SCAN predicts that orthorhombic nickel monogermanide has a DOS near E_F (about ±0.2 eV) of 0.282 states/eV per atom.
In experiments on bulk Ga2O3 (β, C2/m), the smallest direct gap is 4.9 eV (ARPES). RPBE gives the (11-20) surface of Ga2O3 [R-3] (10.2 Å film) a theoretical minimum direct band gap of 2.158 eV.
DFT-PBEsol predicts that In on the Si site in ScVSi2S2 [P4mm, tetragonal] (1 in 8) has an a-axis length of 3.464 Å, a cell parameter along the c axis of 7.692 Å, an average distance from the dopant site to its 8 nearest neighbors of 2.698 Å and a relative change in mean atomic volume of 3.261 %.
revPBE+D3(BJ) predicts that a 2D sheet of InGaSeTe [R3m, rhombohedral] (1 layer) (remark: doubtful) has an IP of 5.3 eV.
MS2 gives CuH2(1 0 0) surface [P4_2/mnm, tetragonal] (12.5 Å film) a theoretical VBM–CBM gap of 0.0 eV.
DFT-PBE gives Re2C(10-10) surface [P6_3/mmc, hexagonal] (9.9 Å film) a vacuum work function of 5.0 eV.
DFT (LDA) gives MoVS4 [Pmma, orthorhombic] a ΔE_f of -1.1 eV per atom.
DFT-PBEsol predicts that the neutral F interstitial in CsRbNi2Cl6 [P-6m2, hexagonal] (30-atom cell, from the pure elements) (remark: doubtful: it includes the strain energy of another functional's geometry) has a formation energy E_f of -0.9 eV.
As measured, undoped Ga0.5In0.5P (CuPt-ordered, R3m) has a band gap of 1.85 eV (298 K, ordered alloy, smallest gap observed). DFT-HSE06 gives a neutral Ga-on-In antisite defect in CuPt-type InGaP2 (28-atom cell) a theoretical largest gap near E_F of 1.538 eV and a theoretical highest occupied to lowest unoccupied eigenvalue gap of 1.538 eV.
DFT-HSE06 predicts that a 2D sheet of Sn2Pt2Se5S3 (remark: doubtful) has an IP of 6.0 eV.
DFT-PBE predicts that a neutral Ca-on-Sr antisite defect in Sr2CaO3 [P-3m1, trigonal] (under -2.4% of biaxial strain in the (0001) plane ({111} on the underlying cubic axes), 24-atom cell, from the pure elements) has a formation energy E_f of -0.5 eV.
As measured, Al3GaO6 (alloy, R-3c) has a band gap of 7.88 eV (film, XPS energy-loss onset). HSEsol predicts that the neutral O vacancy (site 2 of 6) in Al3GaO6 [Cm, monoclinic] (30-atom cell) has a theoretical largest gap near E_F of 4.193 eV and a theoretical highest occupied to lowest unoccupied eigenvalue gap of 4.193 eV.